HSEsol run on NaNCO [R3m], biaxial ε_∥ = +1.2%, (0001) plane finished: computed electronic band gap = 5.9 eV
PET-OMat-S (machine-learned potential) run on 3C-carborundum, -1% uniaxial strain parallel to [110] finished: mean atomic volume = 10 A^3/atom; vs measured: unstrained SiC (F-43m): volume = 10.35 Å³/atom (diffraction)
TPSS run on Sc2AlN3 [I4/mmm] (remark: doubtful: it includes the strain energy of another functional's geometry) finished: formation energy per atom = -1.7 eV/atom
DFT (PBEsol) run on α-Ga2O3 [R-3c], at 3 GPa finished: lattice constant a = 4.986 Å, c-axis length = 13.38 Å, calculated density = 6.480 g cm⁻³, average nearest-neighbor distance ⟨d_NN⟩ = 1.923 Å, minimum first-shell coordination distance d_min of Ga = 1.923 Å, d_max from Ga to its first coordination shell = 2.072 Å; vs measured: Ga2O3 (α (corundum type), R-3c) at ambient pressure: a = 4.979, c = 13.429 Å (297 K, X-ray diffraction); Ga2O3 (α, R-3c) at ambient pressure: density = 6480 kg/m³
revTPSS run on TiHfCAs [P3m1] finished: mean atomic volume = 15 A^3/atom
DFT (PBEsol) run on Cu2Al3 [P-3m1], -1% biaxial strain in the (0001) plane finished: lattice strain Δd/d_0 of the (0001) planes = 0.412 %
DFT (PBEsol) run on hcp yttrium finished: DOS within ~0.2 eV of E_F = 1.943 states/eV per atom, average electron speed at the Fermi level = 2.592 10⁵ m/s, Voigt–Reuss–Hill shear modulus = 26.70 GPa, Hill-averaged Young's modulus = 66.17 GPa, elastic constant C11 = 76.85 GPa, elastic constant C12 = 23.54 GPa; vs measured: shear modulus = 26.2 GPa (polycrystal, 298 K), Young's modulus = 66 GPa, C11 = 77.9 GPa (hexagonal, single crystal, 298 K, adiabatic), C12 = 28.5 GPa (hcp, single crystal, 350 K)
DFT-LDA run on Ga2PSb [P-4m2] finished: computed minimum direct band gap = 0.177 eV
r2SCAN meta-GGA run on cristobalite-type BAsO4 [I-4], at 6 GPa finished: mean atomic volume = 10 A^3/atom; vs measured: BAsO4 (I-4) at ambient pressure: volume = 11.26 Å³/atom (diffraction)
SevenNet-0 (machine-learned potential) run on magnesium germanium nitride [R-3m] finished: Voigt–Reuss–Hill shear modulus = 94.10 GPa, Hill-averaged Young's modulus = 241.8 GPa, elastic constant C11 = 353.2 GPa, elastic constant C12 = 136.1 GPa, elastic constant C13 = 81.64 GPa, elastic constant C33 = 379.1 GPa
r2SCAN meta-GGA run on Mg3ZnO4 [Pm-3m], -3% biaxial (001) strain at constant perpendicular cell length finished: total energy per atom referenced to zero strain = 26.00 meV per atom, direction-averaged in-plane stress σ_ip (positive for tension) = -15.30 GPa
PBE+SOC run on B2 HfRu [Pm-3m] finished: formation energy per atom = -0.8 eV/atom; vs measured: formation enthalpy = -183.6 kJ/mol, or -0.9514 eV/atom (calorimetry)
DFT (PBEsol) run on TiSiC2 [R3m] finished: hole effective mass (harmonic mean over directions) = 1.358 m_0, Voigt–Reuss–Hill shear modulus = 63.93 GPa, Hill-averaged Young's modulus = 172.4 GPa, elastic constant C11 = 349.7 GPa, elastic constant C12 = 113.7 GPa
r2SCAN meta-GGA run on Nb3Ga [Pm-3n], constrained to the Mo3Ga lattice finished: average nearest-neighbor distance ⟨d_NN⟩ = 2.543 Å, average Nb-site bond length (14 nearest neighbors) = 2.870 Å
PET-OMat-S (machine-learned potential) run on ScAlN2 [P3m1] finished: mean atomic volume = 13 A^3/atom
SevenNet-0 (machine-learned potential) run on ScInN2 [P4/nmm] finished: mean atomic volume = 12 A^3/atom
PET-OMAD-S (machine-learned potential) run on B1 lanthanum monosulphide finished: polycrystalline longitudinal elastic wave velocity v_l = 4.948 km s⁻¹, transverse elastic wave velocity in the polycrystal = 2.260 km s⁻¹, elastic Debye temperature θ_D = 260.4 K; vs measured: Debye temperature = 276 K (calorimetric, low-temperature specific heat)
PET-MAD-S 1.6 (machine-learned potential) run on rock salt calcium monoselenide [Fm-3m], biaxial ε_∥ = -2%, (001) plane finished: mean atomic volume = 25 A^3/atom
PBE0 run on rock-salt BaS [Fm-3m] finished: computed electronic band gap = 4.0 eV; vs measured: band gap = 3.81 eV (NaCl type, single crystal, 2 K, indirect, X conduction band to Gamma valence band)
DFT (PBEsol) run on B2 ScRu [Pm-3m] finished: elastic Debye temperature θ_D = 363.6 K
rSCAN run on HfSiC2 [R3m] (remark: doubtful) finished: m_e* = 0.69 m_0
DFT (PBEsol) run on cubic KSF, at a pressure of 3 GPa finished: computed electronic band gap = 8.0 eV; vs measured: K2SiF6 (Fm-3m) at ambient pressure: optical gap = 9.6 eV (powder, 7.3 K, exciton peak in synchrotron VUV luminescence excitation spectrum)
HSE03 run on BeZnSe2 [P3m1] finished: computed minimum direct band gap = 3.260 eV
DFT (PBEsol) run on rock salt titanium(III) nitride [Fm-3m] finished: compression modulus = 301 GPa; vs measured: bulk modulus = 292 GPa
MACE-MPA-0 (machine-learned potential) run on B3 beryllium selenide, +2.4% uniaxial strain parallel to [110] finished: total energy per atom referenced to zero strain = 3.783 meV per atom, longitudinal stress in uniaxial tension (+) or compression (−) = 2.802 GPa
EAM (force field) run on fluorite-type PtAl2 [Fm-3m], +2.4% biaxial strain in the (110) plane, other dimensions held finished: total energy per atom referenced to zero strain = 11.08 meV per atom, direction-averaged in-plane stress σ_ip (positive for tension) = 3.584 GPa
r2SCAN meta-GGA run on antifluorite dirubidium telluride, -2% uniaxial strain parallel to [001] finished: computed minimum direct band gap = 2.488 eV
HSE06@PBE run on magnesite (MgCO3) [R-3c] finished: computed electronic band gap = 7.2 eV
DFT (PBEsol) run on delta-AuSn finished: basal-plane resistivity scaling figure of merit (ρ_0λ) = 10.33 10⁻¹⁶ Ω m², ρλ along the c-axis = 11.99 10⁻¹⁶ Ω m²
HSE06@PBE run on beta-trilithium nitride [P6_3/mmc], -1.5% uniaxial strain parallel to [1-100] finished: computed electronic band gap = 2.3 eV; vs measured: unstrained Li3N (P6/mmm): band gap = 2.2 eV (300 K)
PET-MAD-S 1.6 (machine-learned potential) run on KNa2Sb [Fm-3m], at a pressure of 1.5 GPa finished: mean atomic volume = 27 A^3/atom
DFT-LDA run on AlB2P2As [I-4m2] finished: softest optical mode frequency at q = 0 (negative if unstable) = 149.4 cm^-1